We ran r2SCAN meta-GGA on CoKS2 (C2/c, monoclinic) and found that its formation energy is -0.8 eV/atom.
We ran AFQMC on cohesion (against r2SCAN) on CaClHO (P63mc, hexagonal) and found that its correction by AFQMC to the cohesive energy is -0.08 eV per atom.
When Fe2OSe2Sr (Pmmn, orthorhombic) is calculated with r2SCAN meta-GGA, the shear modulus is 28 GPa and the Young's modulus is 72 GPa.
We ran r2SCAN+U on ZnMn3O6 (R3) and found that its formation energy is -1.9 eV/atom.
We ran HSE06 hybrid DFT on NaBe2(BO3)F2 (P21) and found that its calculated band gap is 8.1 eV.
When Cs3Ti2Cl9 (P63/mmc) is calculated with r2SCAN+rVV10, the volume is 29 Å³/atom. As measured, it has a volume of 29.85 Å³/atom (diffraction).
When CuLiMnSe2 (P2/m, monoclinic) is calculated with r2SCAN meta-GGA, the calculated band gap is 1.8 eV.
When Cr3NaS2Se3 (P21/m, monoclinic) is calculated with DFT (PBE), the volume is 20 Å³/atom.
We ran r2SCAN meta-GGA on alpha-Fe2O4Si and found that its largest atomic moment is 3.42 μB, its magnetisation is 0.00 T and its lead of parallel spins over the best other order is -24 meV per magnetic atom. Experiment gives it an ordered moment of 4 μB (fayalite, for Fe, 10 K, M2 site, neutron diffraction).
When CaMn2Sb2 (I41md) is calculated with r2SCAN meta-GGA, the largest atomic moment is 4.11 μB, the magnetisation is 0.00 T and the lead of parallel spins over the best other order is -306 meV per magnetic atom. Measurements on CaMn2Sb2 (P-3m1) find an ordered moment of 3.4 μB (for Mn, neutron diffraction).
When Al2As2BaO7 (R32, rhombohedral) is calculated with r2SCAN meta-GGA, the shear modulus is 26 GPa and the Young's modulus is 68 GPa.
When F6MnPdRb2 (Fm-3m, cubic) is calculated with r2SCAN meta-GGA, the calculated band gap is 0.8 eV.
We ran r2SCAN+U on Ba4FeO5 (Cmcm, orthorhombic) and found that its largest atomic moment is 3.35 μB and its lead of parallel spins over the best other order is -52.9 meV per magnetic atom.
When F4LiMn (P1, triclinic) is calculated with r2SCAN+U, the density is 2.01 g/cm³ and the energy above competing phases is 108 meV/atom.
When NaO4Re (Pnma, orthorhombic) is calculated with HSE06 hybrid DFT, the formation energy is -1.8 eV/atom. Experiment gives NaO4Re (I41/a) a formation enthalpy of -1043.5 kJ/mol.
When K3NaS2 (Ibam, orthorhombic) is calculated with HSEsol, the calculated band gap is 3.3 eV.